First-principles data

cesium lead chloride in No. 70 / r2SCAN+rVV10 / density: 3.74 g/cm³ / energy above competing phases: 96 meV/atom / cohesive energy: 3.30 eV/atom; vs experiment: CsPbCl3 (cubic perovskite, Pm-3m): density 4.168 g/cm³ (323 K, X-ray density)
low cristobalite (silica) / GW (G0W0@r2SCAN) / calculated band gap: 9.60 eV; vs experiment: SiO2 (P3121): band gap 8.6 eV (XPS valence edge plus core-level electron energy loss onset)
sodium niobium selenide (NaNbSe<sub>2</sub>) in No. 194 / r2SCAN / density: 5.57 g/cm³ / energy above competing phases: -31 meV/atom / cohesive energy: 4.34 eV/atom
Li2MgTi3O8 in R3m / r2SCAN / calculated band gap: 2.89 eV
nickel cobalt sulfide (NiCoS<sub>4</sub>) in No. 14 / r2SCAN / density: 4.61 g/cm³ / cohesive energy: 3.96 eV/atom / states at Fermi level: 0.27 per eV per atom
Au2 F5 I2 Ta1 in No. 2 / r2SCAN+rVV10 / density: 6.81 g/cm³ / energy above competing phases: 74 meV/atom / cohesive energy: 4.36 eV/atom / states at Fermi level: 0.11 per eV per atom
Fe2ZnP2 in P-4m2 / r2SCAN+rVV10 / density: 5.00 g/cm³ / energy above competing phases: 200 meV/atom / cohesive energy: 3.91 eV/atom / states at Fermi level: 0.09 per eV per atom
Ag1 I1 Te2 in No. 4 / r2SCAN+rVV10 / net moment: 0.00 μB/atom
FeOF in Imma / r2SCAN+U / net moment: 0.00 μB/atom
thallium cadmium telluride (Tl<sub>2</sub>Cd<sub>2</sub>Te<sub>3</sub>) in No. 115 / r2SCAN / energy of formation: -0.43 eV/atom
spinel MgV<sub>2</sub>O<sub>4</sub> in No. 227 / PBE / shear modulus: 61 GPa / Young's modulus: 164 GPa
vanadium osmium nitride (V<sub>2</sub>OsN) in No. 187 / r2SCAN / density: 11.28 g/cm³ / cohesive energy: 6.25 eV/atom / states at Fermi level: 0.55 per eV per atom
Mn2 O7 P1 V1 in No. 8 / r2SCAN+U fit to orders, mean field / mean-field Curie temperature by the fit to orders: 70 K
HgZnMoO4 in F-43m / r2SCAN / volume: 22.0 Å³/atom
sodium nickel oxide (Na<sub>4</sub>NiO<sub>4</sub>) in No. 114 / r2SCAN / density: 3.11 g/cm³ / energy above competing phases: 71 meV/atom / cohesive energy: 3.56 eV/atom / states at Fermi level: 0.23 per eV per atom
ordered InSb<sub>0.75</sub>P<sub>0.25</sub> in No. 25 / r2SCAN+rVV10 / calculated band gap: 0.00 eV
Ba2ZrGeO6 in Fm-3m / the RPA on the volume (on PBEsol's orbitals) / volume by the RPA: 13.18 Å³ per atom
manganese beryllium germanide (MnBeGe) in No. 129 / r2SCAN / energy of formation: -0.01 eV/atom
Hf1 S1 Se2 in No. 62 / r2SCAN+rVV10 / net moment: 0.00 μB/atom
Rb2Ni3S4 in Fmmm / HSE06 / calculated least direct gap: 2.60 eV
Cr2 F5 K1 O1 in No. 123 / PBE / net moment: 0.00 μB/atom
Na2CaAs in P4/nmm / r2SCAN+rVV10 / net moment: 0.00 μB/atom
FeO2H in Pnnm / r2SCAN / volume: 7.9 Å³/atom; vs experiment: FeO2H (Cmc21): volume 9.32 Å³/atom (diffraction)
Li-Ir-Cu-Zn compound Li<sub>2</sub>IrCuZn<sub>2</sub> in No. 156 / r2SCAN / energy of formation: -0.23 eV/atom
phosphorus pentasulfide in No. 146 / r2SCAN+D4 / volume: 30.2 Å³/atom
Sc2Zr3Sb4 in P63/mcm / r2SCAN / largest atomic moment: 0.20 μB / magnetisation: 0.03 T / size of the spin polarisation at Fermi level: 4 % / lead of parallel spins over the best other order: 0.0 meV per magnetic atom
cesium silver tantalum sulfide (Cs<sub>2</sub>AgTaS<sub>4</sub>) in No. 70 / PBE / density: 4.15 g/cm³ / energy above competing phases: 17 meV/atom / cohesive energy: 4.13 eV/atom
lithium metaphosphate in No. 122 / HSE06 / calculated least direct gap: 7.98 eV / density: 2.48 g/cm³ / energy above competing phases: 37 meV/atom; vs experiment: LiPO3 (monoclinic, P2/c): density 2.461 g/cm³
potassium trichlorostannate in No. 62 / r2SCAN+rVV10 / density: 3.19 g/cm³ / energy above competing phases: 1 meV/atom / cohesive energy: 3.33 eV/atom
strontium vanadium technetium oxide (Sr<sub>2</sub>VTcO<sub>6</sub>) in No. 65 / r2SCAN+U / energy of formation: -2.73 eV/atom
Ca2Mn2AsF5 in I4mm / r2SCAN+U / net moment: 0.00 μB/atom
europium ruthenium antimonide (EuRu<sub>2</sub>Sb<sub>2</sub>) in No. 139 / r2SCAN / bulk modulus: 95 GPa